W₂S₃Te [Imm2, no. 44], +1% [100] uniaxial strain, lateral dimensions fixed / rev-vdW-DF2 / theoretical direct band gap: 0.511 eV
In₇AlAs₈ [Pmm2, no. 25], (001) biaxial strain, ε = +3% / DFT-r2SCAN (remark: doubtful: the gap is so narrow that the bands may be crossed or inverted) / theoretical direct band gap: 0.044 eV
BiCuSeO [P4/nmm], at 7.5 GPa / DFT-HSE06 / theoretical direct band gap: 1.607 eV
Ge2Bi2Te5 [R3m], +2.25% biaxial strain in the (0001) plane / PBE0 (remark: doubtful: the step to a band edge, which was taken from another method's bands, may not hold here) / theoretical direct band gap: 0.700 eV
GaAlBN₃ [P3m1, no. 156] / HSEsol / theoretical direct band gap: 4.676 eV
TiZr2O6 [Immm] / r²SCANh / theoretical direct band gap: 2.997 eV
Bi₂O₂Te [R3m, no. 160] / rev-vdW-DF2 / theoretical direct band gap: 0.417 eV
SrHfO₃ [Imma, no. 74], (001) biaxial strain, ε = -1.5% / HSE06@PBE / theoretical direct band gap: 5.792 eV [experimental value: SrHfO3 (Pnma): band gap = 6.1 eV (film, spectroscopic ellipsometry)]
TaVO₅ [P2/m, no. 10] / DFT-r2SCAN / theoretical direct band gap: 1.760 eV
Sb₂Se₃ [Pnnm, no. 58] / revPBE+D3(BJ) / theoretical direct band gap: 0.320 eV [experimental value: Sb2Se3 (Pnma): smallest direct gap = 1.22 eV]
MgZn₇O₈ [Pm, no. 6] / GLLB-SC / theoretical direct band gap: 2.645 eV
rhombohedral BaTiO₃, 10 GPa / DFT-PBE / theoretical direct band gap: 2.304 eV [experimental value: BaTiO3 (tetragonal, P4mm) at ambient pressure: smallest direct gap = 3.05 eV (single crystal, 298 K, from k^2 extrapolation, optical absorption edge)]
MgZnAl₄O₈ [F-43m, no. 216], (001) biaxial strain, ε = +3.6% / rSCAN / theoretical direct band gap: 4.792 eV
BaSnO₂ [R3m, no. 160] / PBE0@PBE / theoretical direct band gap: 3.869 eV
NbN [I4₁md, no. 109] / WC / theoretical direct band gap: 0.641 eV
Mg₃PAs [Cmme, no. 67], (100) biaxial strain, ε = -3% / GW (G0W0 from PBE) / theoretical direct band gap: 1.450 eV